First-principles data

crystal & symmetry & system & experiment & theory & average volume per atom [Å³/atom] \\
\hline
In$_2$ZnSe$_4$ & R3m, rhombohedral & - & In2ZnSe4 (I-4): volume 26.60 Å³/atom (diffraction) & r2SCAN+D3(BJ) & 26 \\
InRh$_2$V$_2$ & I4/mmm, tetragonal & - & - & r²SCAN & 15 \\
Mo$_5$Ti & Cmmm, orthorhombic & - & - & HSE & 15 \\
V2GaC & P63/mmc & +2.4% biaxial strain in the (10-10) plane & - & r²SCAN & 12 \\